bcc barium metal by PBEsol => C44 11.28 GPa, Poisson's ratio (Voigt–Reuss–Hill average) 0.213, polycrystalline longitudinal sound velocity 2.120 km s⁻¹, transverse elastic wave velocity in the polycrystal 1.280 km s⁻¹, Debye temperature ΘD from the average sound velocity 108.8 K [experiment: C44 = 9.5 GPa (300 K, inelastic neutron scattering), Poisson's ratio = 0.28 (bcc), longitudinal speed of sound = 2080 m/s, or 2.08 km/s (bcc, 293 K), transverse speed of sound = 1160 m/s, or 1.16 km/s (295 K), Debye temperature = 110 K (low temperature)]
Cu₂As (copper arsenide) (space group #129) by PET-OMAD-S (machine-learned potential) => C44 19.73 GPa, Poisson's ratio (Voigt–Reuss–Hill average) 0.387, polycrystalline longitudinal sound velocity 4.345 km s⁻¹, transverse elastic wave velocity in the polycrystal 1.865 km s⁻¹, Debye temperature ΘD from the average sound velocity 261.9 K
zinc-blende ZnS (space group F-43m), at 9 GPa by PBEsol => C44 46.98 GPa, Poisson's ratio (Voigt–Reuss–Hill average) 0.375, polycrystalline longitudinal sound velocity 5.893 km s⁻¹, transverse elastic wave velocity in the polycrystal 2.633 km s⁻¹, Debye temperature ΘD from the average sound velocity 340.8 K [experiment: ZnS (cubic, F-43m) at ambient pressure: Debye temperature = 330 K; ZnS (sphalerite, F-43m) at ambient pressure: longitudinal speed of sound = 5.36 km/s, transverse speed of sound = 2.56 km/s (mean value for mineral); ZnS (zincblende, F-43m) at ambient pressure: C44 = 44.8 GPa; ZnS (β, F-43m) at ambient pressure: Poisson's ratio = 0.32]
Ta₂WRu intermetallic (space group #123) by MACE-MPA-0 (machine-learned potential) => C44 104.4 GPa, Poisson's ratio (Voigt–Reuss–Hill average) 0.321, polycrystalline longitudinal sound velocity 5.211 km s⁻¹, transverse elastic wave velocity in the polycrystal 2.677 km s⁻¹, Debye temperature ΘD from the average sound velocity 350.3 K
scheelite SrWO4 (space group I41/a) by PBEsol => C44 31.02 GPa, highest phonon frequency at q = 0 for the cell used in the calculation 912.0 cm^-1, Poisson's ratio (Voigt–Reuss–Hill average) 0.306, polycrystalline longitudinal sound velocity 4.221 km s⁻¹, transverse elastic wave velocity in the polycrystal 2.230 km s⁻¹, Debye temperature ΘD from the average sound velocity 304.5 K
NaCl-type magnesium selenide by PBEsol => C44 43.14 GPa, Poisson's ratio (Voigt–Reuss–Hill average) 0.223, polycrystalline longitudinal sound velocity 5.427 km s⁻¹, transverse elastic wave velocity in the polycrystal 3.241 km s⁻¹, Debye temperature ΘD from the average sound velocity 392.1 K
LuH₂ (lutetium dihydride) (space group #225), with the lattice vectors of LaH₂ by PBEsol => C44 25.59 GPa, orientationally averaged unscreened plasma frequency 4.229 eV, bulk resistivity × MFP, directional mean 17.45 10⁻¹⁶ Ω m², Poisson's ratio (Voigt–Reuss–Hill average) -0.074, polycrystalline longitudinal sound velocity 2.753 km s⁻¹, transverse elastic wave velocity in the polycrystal 2.013 km s⁻¹
wurtzite AlN (space group P63mc) by PET-OMAD-S (machine-learned potential) => C44 104.2 GPa, Poisson's ratio (Voigt–Reuss–Hill average) 0.248, polycrystalline longitudinal sound velocity 10.36 km s⁻¹, transverse elastic wave velocity in the polycrystal 5.999 km s⁻¹, Debye temperature ΘD from the average sound velocity 906.3 K [experiment: C44 = 118 GPa, Poisson's ratio = 0.24 (ceramic, 298 K, hot-pressed), longitudinal speed of sound = 11 km/s, transverse speed of sound = 6.27 km/s (typical polycrystalline ceramic, density 3.23 g/cm3), Debye temperature = 1150 K (wurtzite)]
ZnSnP2 (space group I-42d), on the lattice of ZnSnAs2 by PBE => C44 39.95 GPa, Poisson's ratio (Voigt–Reuss–Hill average) 0.141, polycrystalline longitudinal sound velocity 4.510 km s⁻¹, transverse elastic wave velocity in the polycrystal 2.915 km s⁻¹, Debye temperature ΘD from the average sound velocity 320.5 K [experiment: unstrained ZnSnP2 (chalcopyrite, I-42d): Debye temperature = 352 K]
Rh (space group Fm-3m), at 15 GPa by PBEsol => C44 251.9 GPa, Poisson's ratio (Voigt–Reuss–Hill average) 0.268, polycrystalline longitudinal sound velocity 6.985 km s⁻¹, transverse elastic wave velocity in the polycrystal 3.934 km s⁻¹, Debye temperature ΘD from the average sound velocity 555.1 K [experiment: Rh (Fm-3m) at ambient pressure: C44 = 184 GPa (single crystal), longitudinal speed of sound = 6 km/s, transverse speed of sound = 3465 m/s (polycrystal, 293 K), Debye temperature = 480 K (compiled low-temperature limit); Rh (fcc, Fm-3m) at ambient pressure: Poisson's ratio = 0.26 (298 K, annealed)]
hcp rhenium by PET-OMAD-S (machine-learned potential) => C44 132.5 GPa, Poisson's ratio (Voigt–Reuss–Hill average) 0.325, polycrystalline longitudinal sound velocity 4.881 km s⁻¹, transverse elastic wave velocity in the polycrystal 2.485 km s⁻¹, Debye temperature ΘD from the average sound velocity 339.5 K [experiment: C44 = 168.5 GPa (hexagonal, single crystal, 293 K, ultrasonic), Poisson's ratio = 0.286 (hcp (A3)), longitudinal speed of sound = 5.36 km/s (298 K), transverse speed of sound = 2.89 km/s (ultrasonic), Debye temperature = 415 K (calorimetric, low-temperature specific heat)]
MgGeO₃ (magnesium metagermanate) (space group #167) by PET-MAD-S 1.6 (machine-learned potential) => C44 56.85 GPa, Poisson's ratio (Voigt–Reuss–Hill average) 0.248, polycrystalline longitudinal sound velocity 6.697 km s⁻¹, transverse elastic wave velocity in the polycrystal 3.874 km s⁻¹, Debye temperature ΘD from the average sound velocity 577.9 K [experiment: MgGeO3 (ilmenite structure, R-3): longitudinal speed of sound = 7.97 km/s (polycrystal), transverse speed of sound = 4.21 km/s (polycrystal)]
SrSi₂ (strontium disilicide) (space group #191) by PBE => C44 38.22 GPa
LaSe (lanthanum monoselenide) (space group #225), with the lattice vectors of LaSb by LDA => C44 12.51 GPa, Poisson's ratio (Voigt–Reuss–Hill average) 0.237, polycrystalline longitudinal sound velocity 3.061 km s⁻¹, transverse elastic wave velocity in the polycrystal 1.797 km s⁻¹, Debye temperature ΘD from the average sound velocity 185.0 K [experiment: unstrained LaSe (NaCl type, Fm-3m): Debye temperature = 231 K (calorimetric, from specific heat at helium temperatures)]
Heusler ScPd2Al (space group Fm-3m) by PBEsol => C44 57.93 GPa, Poisson's ratio (Voigt–Reuss–Hill average) 0.368, polycrystalline longitudinal sound velocity 5.175 km s⁻¹, transverse elastic wave velocity in the polycrystal 2.366 km s⁻¹, Debye temperature ΘD from the average sound velocity 317.2 K
w-boron nitride (space group #186) by PET-OMAD-S (machine-learned potential) => C44 313.9 GPa, highest phonon frequency at q = 0 for the cell used in the calculation 1130 cm^-1, Poisson's ratio (Voigt–Reuss–Hill average) 0.129, polycrystalline longitudinal sound velocity 15.53 km s⁻¹, transverse elastic wave velocity in the polycrystal 10.14 km s⁻¹, Debye temperature ΘD from the average sound velocity 1834 K [experiment: longitudinal speed of sound = 16000 m/s (wurtzite, orientational average, inelastic X-ray scattering), transverse speed of sound = 11450 m/s (wurtzite, orientational average, inelastic X-ray scattering), Debye temperature = 1460 K (w-BN (wurtzite)); BN (cubic, F-43m): Poisson's ratio = 0.12]
WVGeSi₃ (space group #99) by PET-OMat-S (machine-learned potential) => C44 162.6 GPa, Poisson's ratio (Voigt–Reuss–Hill average) 0.197, polycrystalline longitudinal sound velocity 6.756 km s⁻¹, transverse elastic wave velocity in the polycrystal 4.151 km s⁻¹, Debye temperature ΘD from the average sound velocity 569.6 K
BGaP2 (space group R3m) by PET-OMat-S (machine-learned potential) => C44 67.15 GPa, Poisson's ratio (Voigt–Reuss–Hill average) 0.219, empirically estimated Vickers hardness 10.88 GPa, polycrystalline longitudinal sound velocity 7.370 km s⁻¹, transverse elastic wave velocity in the polycrystal 4.422 km s⁻¹, Debye temperature ΘD from the average sound velocity 577.3 K
NbTaW₂ intermetallic (space group #123) by PET-OMat-S (machine-learned potential) => C44 52.18 GPa, Poisson's ratio (Voigt–Reuss–Hill average) 0.379, polycrystalline longitudinal sound velocity 4.477 km s⁻¹, transverse elastic wave velocity in the polycrystal 1.975 km s⁻¹, Debye temperature ΘD from the average sound velocity 257.6 K
RuPtAgAl intermetallic (space group #216) by r2SCAN => C44 88.19 GPa, orientationally averaged unscreened plasma frequency 5.182 eV, bulk resistivity × MFP, directional mean 7.796 10⁻¹⁶ Ω m², Poisson's ratio (Voigt–Reuss–Hill average) 0.367, polycrystalline longitudinal sound velocity 4.792 km s⁻¹, transverse elastic wave velocity in the polycrystal 2.196 km s⁻¹
RhCuAl₂ intermetallic (space group #225) by r2SCAN => C44 109.1 GPa, orientationally averaged unscreened plasma frequency 7.478 eV, bulk resistivity × MFP, directional mean 8.201 10⁻¹⁶ Ω m², Poisson's ratio (Voigt–Reuss–Hill average) 0.344
NiCuAl₃ intermetallic (space group #156) by EAM (force field) => C44 18.28 GPa, Poisson's ratio (Voigt–Reuss–Hill average) 0.441, polycrystalline longitudinal sound velocity 4.895 km s⁻¹, transverse elastic wave velocity in the polycrystal 1.590 km s⁻¹, Debye temperature ΘD from the average sound velocity 214.4 K
YAu₂Sn intermetallic (space group #225) by PBEsol => C44 38.50 GPa, Poisson's ratio (Voigt–Reuss–Hill average) 0.417
Zr2RuSi (space group P63/mmc) by PET-MAD-S 1.6 (machine-learned potential) => C44 75.43 GPa, Poisson's ratio (Voigt–Reuss–Hill average) 0.392
In₂NP (space group #115) by PET-OMAD-S (machine-learned potential) => C44 41.00 GPa, Poisson's ratio (Voigt–Reuss–Hill average) 0.311, empirically estimated Vickers hardness 5.927 GPa, polycrystalline longitudinal sound velocity 5.019 km s⁻¹, transverse elastic wave velocity in the polycrystal 2.626 km s⁻¹, Debye temperature ΘD from the average sound velocity 322.1 K
CaCd₂Sb₂ (calcium cadmium antimonide) (space group #164) by PET-OMAD-S (machine-learned potential) => C44 12.14 GPa, Poisson's ratio (Voigt–Reuss–Hill average) 0.316, polycrystalline longitudinal sound velocity 3.350 km s⁻¹, transverse elastic wave velocity in the polycrystal 1.738 km s⁻¹, Debye temperature ΘD from the average sound velocity 191.2 K
CuPt-ordered In₂PAs by PET-OMAD-S (machine-learned potential) => C44 23.97 GPa, Poisson's ratio (Voigt–Reuss–Hill average) 0.296, empirically estimated Vickers hardness 4.189 GPa, polycrystalline longitudinal sound velocity 4.291 km s⁻¹, transverse elastic wave velocity in the polycrystal 2.310 km s⁻¹, Debye temperature ΘD from the average sound velocity 256.6 K
InAl₂P₂As (space group #119) by PET-OMAD-S (machine-learned potential) => C44 44.87 GPa, Poisson's ratio (Voigt–Reuss–Hill average) 0.293, empirically estimated Vickers hardness 5.196 GPa, polycrystalline longitudinal sound velocity 5.624 km s⁻¹, transverse elastic wave velocity in the polycrystal 3.045 km s⁻¹, Debye temperature ΘD from the average sound velocity 356.8 K
TiMoC (space group P3m1) by PET-OMat-S (machine-learned potential) (remark: doubtful: the cell is unstable against strain in DFT) => C44 65.49 GPa, Poisson's ratio (Voigt–Reuss–Hill average) 0.317, polycrystalline longitudinal sound velocity 6.934 km s⁻¹, transverse elastic wave velocity in the polycrystal 3.591 km s⁻¹, Debye temperature ΘD from the average sound velocity 513.2 K
LuLi intermetallic (space group #221), with the lattice vectors of LuAu by PBEsol => C44 37.13 GPa, orientationally averaged unscreened plasma frequency 3.997 eV, bulk resistivity × MFP, directional mean 11.58 10⁻¹⁶ Ω m², Poisson's ratio (Voigt–Reuss–Hill average) 0.271, polycrystalline longitudinal sound velocity 3.337 km s⁻¹
WNb3 (space group P4/mmm) by MACE-MPA-0 (machine-learned potential) => C44 7.31 GPa, Poisson's ratio (Voigt–Reuss–Hill average) 0.433, polycrystalline longitudinal sound velocity 4.741 km s⁻¹, transverse elastic wave velocity in the polycrystal 1.627 km s⁻¹, Debye temperature ΘD from the average sound velocity 211.2 K
B2 rhodium aluminide by PBEsol => C44 120.3 GPa, Poisson's ratio (Voigt–Reuss–Hill average) 0.297, polycrystalline longitudinal sound velocity 6.497 km s⁻¹, transverse elastic wave velocity in the polycrystal 3.491 km s⁻¹, Debye temperature ΘD from the average sound velocity 491.8 K